DFT results

Q: What does DFT-PBE give for Ba2BiTaO6 (space group Pmm2) (remark: doubtful)?
A: The hole effective mass (harmonic mean over directions) is 1.109 m0.

Q: What does PBE+D3(BJ) give for In3Al4P3As4 (space group R3m)?
A: The hole effective mass (harmonic mean over directions) is 0.258 m0.

Task: estimate the DFT-PBE result for GeSiO4 (space group P321) (-2.4% biaxial strain parallel to (0001)).
Answer: hole effective mass (harmonic mean over directions) 2.165 m0, total energy per atom referenced to zero strain 4.951 meV per atom and avg. in-plane stress (+ = tension) -1.804 GPa

Task: estimate the rev-vdW-DF2 result for BaGeF4 (space group P4/nmm).
Answer: hole effective mass (harmonic mean over directions) 2.136 m0

Q: What does PBEsol+SOC give for rock-salt NaBr?
A: The hole effective mass (harmonic mean over directions) is 0.905 m0.

Task: estimate the mBJ result for ScAlN2 (space group R3m) (-0.75% biaxial strain parallel to (10-10)) (remark: doubtful: the k-points may have missed a band edge, or a crossing of bands).
Answer: hole effective mass (harmonic mean over directions) 2.442 m0

Task: estimate the DFT-PBEsol result for Ba3Ti2SnO9 (space group Pmm2) (ε_[010] = +3%, uniaxial) (remark: doubtful).
Answer: hole effective mass (harmonic mean over directions) 1.163 m0

Q: What does DFT-PBEsol give for Sn2ScTaO6 (space group P4/mmm) (remark: doubtful)?
A: The hole effective mass (harmonic mean over directions) is 0.394 m0.

Q: What does mBJ give for MgZnSe2 (space group P3m1)?
A: The hole effective mass (harmonic mean over directions) is 0.596 m0.

Q: What does r²SCAN+rVV10 give for MoSSe (space group P-6m2) (strained +6.75% in shear between [11-20] and [1-100])?
A: The hole effective mass (harmonic mean over directions) is 0.806 m0, the total energy per atom referenced to zero strain is 21.31 meV per atom and the shear stress component is 5.190 GPa.

Q: What does DFT-r2SCAN give for Zn4Si3GeN8 (space group P1) (remark: doubtful)?
A: The hole effective mass (harmonic mean over directions) is 1.714 m0.

Task: estimate the rev-vdW-DF2 result for CrSBr (space group Pmmn) (remark: doubtful: the gap is so narrow that the bands may be inverted).
Answer: hole effective mass (harmonic mean over directions) 0.409 m0

Q: What does revTPSS give for MgPbGe2N4 (space group Cm) (at p = 8 GPa) (remark: doubtful)?
A: The hole effective mass (harmonic mean over directions) is 0.638 m0.

Q: What does DFT-r2SCAN give for PbNb2O6 (space group R3) (-1% biaxial strain parallel to (0001)) (remark: doubtful)?
A: The hole effective mass (harmonic mean over directions) is 2.018 m0, the total energy per atom referenced to zero strain is 2.374 meV per atom and the avg. in-plane stress (+ = tension) is -2.335 GPa.

Q: What does DFT-PBEsol give for Li2TaSbO6 (space group R3)?
A: The hole effective mass (harmonic mean over directions) is 1.991 m0.

Task: estimate the r²SCAN+D4 result for LiF (space group Fm-3m) (+1.6% uniaxial strain along [001], other dimensions held) (remark: doubtful).
Answer: hole effective mass (harmonic mean over directions) 2.509 m0

Q: What does PW91 give for HgZn2S2Se (space group Imm2) (remark: doubtful)?
A: The hole effective mass (harmonic mean over directions) is 0.215 m0.

Task: estimate the BLYP result for Cs2AgSbCl6 double perovskite (space group Fm-3m).
Answer: hole effective mass (harmonic mean over directions) 0.490 m0

Task: estimate the DFT-PBE result for Pb2TiSnO6 (space group P4/mmm) (constrained to the Ba2TiSnO6 lattice) (remark: doubtful).
Answer: hole effective mass (harmonic mean over directions) 1.524 m0

Task: estimate the PBE+D3(BJ) result for WS2 (space group P6_3/mmc) (ε_[1-100] = -1.5%, uniaxial).
Answer: hole effective mass (harmonic mean over directions) 0.655 m0, total energy per atom referenced to zero strain 3.083 meV per atom and uniaxial normal stress (compression negative) -3.741 GPa
In experiments on WS2 (single layer, P63/mmc), the hole mass is 0.39 m_e (monolayer, film, 300 K, parabolic fit of ARPES bands).

Task: estimate the DFT-PBE result for Pb2BiTaO6 (space group Amm2) (ε_biax = +2.4% in the (001) plane, all other strains zero) (remark: doubtful).
Answer: hole effective mass (harmonic mean over directions) 0.667 m0

Task: estimate the DFT-PBEsol result for HfTiO4 (space group P-4m2) (at p = 3 GPa) (remark: doubtful).
Answer: hole effective mass (harmonic mean over directions) 1.126 m0

Task: estimate the rev-vdW-DF2 result for HfSnS4 (space group P-3m1) (ε_[11-20] = +1.6%, uniaxial).
Answer: hole effective mass (harmonic mean over directions) 0.756 m0, total energy per atom referenced to zero strain 2.061 meV per atom and uniaxial normal stress (compression negative) 1.886 GPa

Q: What does DFT-PBE give for LiMg6InO8 (space group P4/mmm) (+0.75% biaxial strain parallel to (110)) (remark: doubtful)?
A: The hole effective mass (harmonic mean over directions) is 1.473 m0.